{"compound": "Ge5C3", "space_group": "Amm2", "system": "at a pressure of 5 GPa", "method": "GFN1-xTB (tight binding)", "remark": "doubtful: it relaxed to a cell whose proportions differ from the given one's by over 8%", "mean atomic volume [A^3/atom]": 15.2}
{"compound": "Lu2La2Si3", "space_group": "P-6m2", "system": "at a pressure of 1.5 GPa", "method": "PBE", "mean atomic volume [A^3/atom]": 29.8}
{"compound": "BAl5N5P", "space_group": "P3m1", "method": "PET-OMat-S (machine-learned potential)", "mean atomic volume [A^3/atom]": 10.9}
{"compound": "FeLi2P2S6", "space_group": "P312", "system": "under biaxial strain of +1% in the (0001) plane", "method": "MACE-MPA-0 (machine-learned potential)", "mean atomic volume [A^3/atom]": 19.5}
{"compound": "face-centered cubic Ag", "method": "EAM (force field)", "mean atomic volume [A^3/atom]": 17.1, "measured": "volume = 16.87 Å³/atom (diffraction)"}
{"compound": "SnPtS4", "space_group": "P3m1", "method": "PBE+D3(BJ)", "mean atomic volume [A^3/atom]": 20.5}
{"compound": "Al4PAs3", "space_group": "Pmm2", "method": "PET-OMat-S (machine-learned potential)", "mean atomic volume [A^3/atom]": 22.8}
{"compound": "Ta3W2Pt5", "space_group": "P4/mmm", "system": "-2.25% biaxial strain in the (001) plane", "method": "PET-OMAD-S (machine-learned potential)", "mean atomic volume [A^3/atom]": 15.1}
{"compound": "GaScYN3", "space_group": "P3m1", "method": "SevenNet-l3i5 (machine-learned potential)", "mean atomic volume [A^3/atom]": 12.1}
{"compound": "InIr", "space_group": "Pm-3m", "method": "PBE", "mean atomic volume [A^3/atom]": 17.3}
{"compound": "2H-AlCuO2", "method": "PBEsol", "mean atomic volume [A^3/atom]": 10.0, "measured": "volume = 9.99 Å³/atom (diffraction)"}
{"compound": "Na2Bi2Se3S", "space_group": "Imm2", "method": "PET-MAD-S 1.6 (machine-learned potential)", "mean atomic volume [A^3/atom]": 25.7}
{"compound": "MoSnO4", "space_group": "Cmmm", "method": "MACE-MPA-0 (machine-learned potential)", "mean atomic volume [A^3/atom]": 12.4}
{"compound": "Cu4Cl3Br", "space_group": "P3m1", "method": "PET-MAD-S 1.6 (machine-learned potential)", "mean atomic volume [A^3/atom]": 20.0}
{"compound": "B2Al5P2As5", "space_group": "R3m", "method": "GFN1-xTB (tight binding)", "mean atomic volume [A^3/atom]": 19.1}
{"compound": "Ruddlesden-Popper ZrSr2O4", "system": "at a pressure of 8 GPa", "method": "rigid-ion Morse (force field)", "mean atomic volume [A^3/atom]": 15.0}
{"compound": "Zr3SiO8", "space_group": "P2/m", "method": "PBE", "mean atomic volume [A^3/atom]": 11.8}
{"compound": "In2TeSe", "space_group": "Cm", "system": "under biaxial strain of -3.6% in the (001) plane", "method": "PBE+D3(BJ)", "mean atomic volume [A^3/atom]": 30.9}
{"compound": "LuLaO3", "space_group": "P3m1", "method": "PET-OMat-S (machine-learned potential)", "mean atomic volume [A^3/atom]": 14.7}
{"compound": "fcc Sn", "method": "r²SCAN", "remark": "doubtful: the k-mesh, or the interpolation on it, may be too coarse", "mean atomic volume [A^3/atom]": 27.2, "measured": "Sn (I41/amd): volume = 27.06 Å³/atom (298 K, diffraction)"}
{"compound": "SnGeSiN4", "space_group": "Pm", "system": "under biaxial strain of -2% in the (001) plane", "method": "PET-OMAD-S (machine-learned potential)", "mean atomic volume [A^3/atom]": 12.7}
{"compound": "zinc-blende CdSe", "space_group": "F-43m", "method": "MACE-MPA-0 (machine-learned potential)", "mean atomic volume [A^3/atom]": 30.3, "measured": "CdSe (P63mc): volume = 28.05 Å³/atom (diffraction)"}
{"compound": "TaWC2", "space_group": "P4/mmm", "method": "PBE", "mean atomic volume [A^3/atom]": 10.9}
{"compound": "NiPt", "space_group": "R-3m", "method": "WC", "mean atomic volume [A^3/atom]": 13.1}